PET-OMAD-S (machine-learned potential) run on NiRuHfSi2 (I-4m2) finished: second-order elastic constant C44 = 89.82 GPa, νH = 0.303, longitudinal sound speed in the polycrystalline material = 5.727 km/s, polycrystalline transverse sound velocity = 3.043 km/s, elastic-constant Debye temperature TD = 418.6 K
GGA-PBEsol run on L12 Cu3Pd (Pm-3m), (001) in-plane biaxial strain of +1.6%, no out-of-plane cell relaxation finished: ρ0 × λ (∥ c) = 8.123 10⁻¹⁶ Ω m², energy relative to the unstrained structure = 7.067 meV atom⁻¹, half-trace of the in-plane stress tensor (compression negative) = 5.522 GPa
r²SCAN run on C15 Pt2La (Fd-3m) finished: νH = 0.319, longitudinal sound speed in the polycrystalline material = 4.062 km/s, polycrystalline transverse sound velocity = 2.095 km/s, elastic-constant Debye temperature TD = 257.6 K [measured: Debye temperature 236 K]
PW91 run on AlPtNi (I4mm) finished: atomic volume = 13.3 Å^3/atom
r²SCAN run on AgRhRu2 (P3m1) finished: elastic-constant Debye temperature TD = 390.4 K
GGA-PBE run on Al2InN3 (P3m1) finished: heat of formation = -0.78 eV atom⁻¹
optB86b-vdW run on dhcp gold finished: atomic volume = 17.5 Å^3/atom [measured: Au (Fm-3m): volume 16.88 Å³/atom (293 K, diffraction)]
GLLB-SC run on ZnMgSe2 (P-4m2) finished: calculated direct band gap = 3.339 eV
GGA-PBE run on α-zirconium (P63/mmc), at 4.5 gigapascals (remark: without LO-TO splitting) finished: maximum zone-center phonon frequency (no LO-TO splitting) = 172 1/cm
GGA-PBEsol run on strontium monoselenide (Fm-3m), same cell size and shape as CaSe finished: calculated band-gap energy = 1.55 eV [measured: unstrained SrSe (NaCl type, Fm-3m): optical gap 3.73 eV (300 K, absorption edge)]
GGA-PBEsol run on sphalerite (zinc monosulfide), biaxially strained by +2% in the (001) plane finished: mass per unit volume = 4.164 g/cm3, mean distance to the closest neighbouring atom = 2.329 Å, smallest first-neighbour distance of sulfur = 2.329 Å, longest S bond length in the first coordination shell = 2.329 Å [measured: unstrained ZnS (zinc blende, F-43m): density 4.1 g/cm³ (average for mineral)]
GGA-PBEsol run on AgCuRu (P3m1) finished: DOS near EF (about ±0.2 eV) = 0.951 states/eV per atom, mean Fermi speed = 3.936 10⁵ m/s, arithmetic mean of the Voigt and Reuss shear moduli = 62.18 GPa, aggregate Young's modulus Y (VRH) = 168.4 GPa, second-order elastic constant C11 = 314.3 GPa, second-order elastic constant C12 = 187.2 GPa
PET-MAD-S 1.6 (machine-learned potential) run on TaSiB2 (R-3m), same cell size and shape as TaSiC2 (remark: without LO-TO splitting) finished: maximum zone-center phonon frequency (no LO-TO splitting) = 776 1/cm
GGA-PBEsol run on HfSiO4 (I41/amd) finished: calculated direct band gap = 5.762 eV
GGA-PBEsol run on RuZr3N4 (I4/mmm) finished: atomic volume = 11.3 Å^3/atom
revPBE run on AlB2-type MgB2 (P6/mmm) finished: DOS near EF (about ±0.2 eV) = 0.232 states/eV per atom, mean Fermi speed = 8.384 10⁵ m/s
r²SCAN+D4 run on antifluorite sodium monosulfide, biaxially strained by -1% in the (001) plane finished: calculated band-gap energy = 3.21 eV
GGA-PBEsol run on Al3NP2 (Imm2) finished: heat of formation = -0.73 eV atom⁻¹
GGA-PBEsol run on IrScSi3 (I4mm) finished: second-order elastic constant C33 = 258.8 GPa, second-order elastic constant C44 = 41.29 GPa, orientationally averaged unscreened plasma frequency = 3.890 eV, basal-plane Drude plasma energy ħω_p = 4.026 eV, c-axis Drude plasma frequency = 3.603 eV, bulk resistivity × MFP, directional mean = 19.39 10⁻¹⁶ Ω m²
GGA-PBEsol run on Ru2CaP2 (I4/mmm) finished: ρ0 × λ (∥ c) = 13.51 10⁻¹⁶ Ω m²
GW (G₀W₀@PBEsol) run on löllingite (iron diarsenide), uniaxial strain ε = -3% along [100] finished: calculated direct band gap = 0.667 eV
LDA run on half-Heusler titanium nickel stannide (F-43m) finished: atomic volume = 16.3 Å^3/atom [measured: volume 17.44 Å³/atom (diffraction)]
LDA run on α-hafnium metal (remark: doubtful) finished: mean Fermi speed = 3.411 10⁵ m/s
BLYP run on SnCa (Cmcm) finished: DOS near EF (about ±0.2 eV) = 0.473 states/eV per atom
GGA-PBE run on γ-TiAl (P4/mmm) finished: DOS near EF (about ±0.4 eV) = 0.872 states/eV per atom
PET-OMat-S (machine-learned potential) run on AlScN2 (P-4m2), biaxially strained by +0.75% in the (100) plane finished: directionally averaged lattice thermal conductivity κL at 300 K = 85.13 W/m-K, phonon thermal conductivity κph in the plane normal to c at 300 K = 95.51 W/m-K, c-axis κ_lat at 300 K = 64.38 W/m-K, mean κ_lat of the monoisotopic crystal at T = 300 K = 85.20 W/m-K
BKS (force field) run on beta-cristobalite SiO2 (I-42d) (remark: doubtful) finished: relative energy vs. the P3121 polymorph = 84.00 meV atom⁻¹
r²SCAN run on CsCl-type CaPd finished: atomic volume = 21.5 Å^3/atom
BLYP run on lanthanum oxyselenide (P-3m1), uniaxial strain ε = +2.25% along [0001] finished: hole effective mass (harmonic mean over directions) = 0.993 mₑ, energy relative to the unstrained structure = 3.692 meV atom⁻¹, uniaxial stress σ (positive in tension) = 2.435 GPa
r²SCAN run on MgZnO2 (I41/amd) finished: unit cell dimension a = 4.228 Å, lattice constant c = 8.517 Å, mass per unit volume = 5.309 g/cm3, mean distance to the closest neighbouring atom = 2.096 Å
GGA-PBEsol run on SnAuPdSb (P3m1) finished: DOS near EF (about ±0.2 eV) = 0.398 states/eV per atom, mean Fermi speed = 8.654 10⁵ m/s, arithmetic mean of the Voigt and Reuss shear moduli = 30.09 GPa, aggregate Young's modulus Y (VRH) = 82.46 GPa, second-order elastic constant C11 = 136.9 GPa, second-order elastic constant C12 = 96.36 GPa
PET-MAD-S 1.6 (machine-learned potential) run on ZrWN (P3m1) finished: atomic volume = 13.9 Å^3/atom